Simulation summary

1. Ba4CdTe5 (I4/mmm, tetragonal): HSE06 calculated smallest direct gap 1.555 eV
2. NaCaAs (F-43m, cubic): r²SCAN density ρ 2.764 g cm⁻³, nearest-neighbor distance averaged over all atoms 2.997 angstrom, cell length a 6.922 angstrom, average distance from the As site to its 8 nearest neighbors 2.997 angstrom
3. SrSn4Se3S2 (Immm, orthorhombic): r²SCAN (remark: doubtful) directional harmonic mean hole mass ⟨1/mh*⟩⁻¹ 0.141 mₑ
4. corundum-type In2O3 (R-3c): PBEsol calculated smallest direct gap 1.166 eV; vs experimental value: In2O3 (Ia-3): band gap = 2.6 eV
5. WZrC2 (R-3m): r²SCAN ρ0λ within the basal plane 11.59 10⁻¹⁶ Ω m², bulk resistivity × MFP, c direction 15.05 10⁻¹⁶ Ω m²
6. Ca3Tl3Se2SCl3 (Cm): r²SCAN+rVV10 directional harmonic mean hole mass ⟨1/mh*⟩⁻¹ 0.733 mₑ, max. Γ phonon freq. (computed cell) 245.0 cm^-1, ΔE_mix vs. R3m CaTlSeCl and R3m CaTlSCl -0.271 meV/atom
7. BaSrHf3Se8 (Cm, monoclinic): MACE-MPA-0 (machine-learned potential) K0 40 GPa
8. Mn2AlB2 MAB phase (Cmmm, orthorhombic), uniaxial strain ε = +1% along [100]: PBEsol (remark: without LO-TO splitting) highest optical phonon frequency at Γ 912 cm^-1
9. TiMoGeC3 (P3m1, trigonal), (0001) biaxial strain, ε = -1.6%: r²SCAN frequency of the lowest Γ-point optical mode (negative values denote imaginary frequencies) 62.30 cm^-1
10. MgV2S5O (Cm, monoclinic): PET-OMAD-S (machine-learned potential) max. Γ phonon freq. (computed cell) 563.6 cm^-1
11. C2Ge7Si3 (P3m1): r²SCAN atomic volume 18.3 Å³/atom
12. CaCdF4 (I41/amd, tetragonal): PBEsol+D3(BJ) calculated smallest direct gap 4.334 eV
13. Zn2HfO4 (Fd-3m, cubic): PBEsol VRH Poisson's ratio 0.374, longitudinal wave velocity of the polycrystalline aggregate 5.543 km/s, aggregate shear-wave velocity VS 2.488 km/s, θD from the mean sound velocity 369.6 K
14. Na2CdZn3AlGaTe8 (P1, triclinic): PBEsol frequency of the lowest Γ-point optical mode (negative values denote imaginary frequencies) 28.05 cm^-1
15. WMoRu6 (P-6m2): LDA near-Fermi-level density of states (DOS, window half-width ≈ 0.2 eV) 1.024 states/eV per atom
16. Zn2PBr (I-42d, tetragonal), uniaxial strain ε = -1% along [001]: HSE06 calculated band gap 2.85 eV
17. Hf2SnS2Se4 (P3m1, trigonal): vdW-DF-cx calculated band gap 0.32 eV
18. Ba2AgN (R3m): PET-OMat-S (machine-learned potential) (remark: without LO-TO splitting) highest optical phonon frequency at Γ 316 cm^-1
19. AgBrCl (P21/m, monoclinic), [010] axis strained by +2%, remaining dimensions unchanged: HSE06+D3(BJ) frequency of the lowest Γ-point optical mode (negative values denote imaginary frequencies) 28.68 cm^-1
20. Sc3IrGa5 (P-62m, hexagonal): r²SCAN atomic volume 17.4 Å³/atom
21. ZrRuNiAl (F-43m, cubic): vdW-DF3-opt2 (remark: without LO-TO splitting) highest optical phonon frequency at Γ 280 cm^-1
22. RuPt7 (Fm-3m): PET-OMAD-S (machine-learned potential) frequency of the lowest Γ-point optical mode (negative values denote imaginary frequencies) 92.59 cm^-1
23. CsLiS (P-6m2, hexagonal): PBEsol second-order elastic constant C33 52.96 GPa, second-order elastic constant C44 13.72 GPa, VRH Poisson's ratio 0.247, longitudinal wave velocity of the polycrystalline aggregate 3.658 km/s, aggregate shear-wave velocity VS 2.121 km/s, θD from the mean sound velocity 235.0 K
24. CuAlCOCl4 (P-1, triclinic), uniaxial strain ε = +1% along [100]: PET-OMat-S+D3(BJ) (machine-learned potential) atomic volume 23.0 Å³/atom; vs experimental value: unstrained CuAlCOCl4 (P-1): volume = 24.41 Å³/atom (298 K, diffraction)
25. Ru2CuAl3 (P4/mmm, tetragonal): PBEsol (remark: without LO-TO splitting) highest optical phonon frequency at Γ 376 cm^-1
26. MnAl (Pm-3m, cubic), (110) biaxial strain, ε = -0.8%: HSE06 near-Fermi-level density of states (DOS, window half-width ≈ 0.2 eV) 0.314 states/eV per atom, near-EF spin polarization -55.13 %, largest on-site spin moment 3.891 μ_B, average in-plane stress (σxx + σyy)/2 (tensile > 0) -2.106 GPa; vs experimental value: unstrained MnAl (τ, P4/mmm): ordered moment = 1.94 μB (for Mn)
27. Pb4CdSnSe6 (P-3m1, trigonal): r²SCAN atomic volume 27.9 Å³/atom
28. chalcopyrite CuInSe2: r²SCAN+SOC atomic volume 24.6 Å³/atom; vs experimental value: volume = 24.29 Å³/atom (diffraction)
29. alpha-SnO (P4/nmm, tetragonal), uniaxial strain ε = -2% along [110]: r²SCAN+D3(BJ) frequency of the lowest Γ-point optical mode (negative values denote imaginary frequencies) 116.4 cm^-1
30. SrPt3Al2 (P6/mmm): r²SCAN atomic volume 18.2 Å³/atom; vs experimental value: volume = 18.02 Å³/atom (293 K, diffraction)
31. CdSc3N (Pm-3m, cubic): WC (remark: doubtful: it includes the strain energy of another functional's geometry) E_f -1.20 eV per atom
32. Cs2RbNbSe3Te (Cm): MACE-MPA-0 (machine-learned potential) aggregate shear-wave velocity VS 1.075 km/s, θD from the mean sound velocity 103.1 K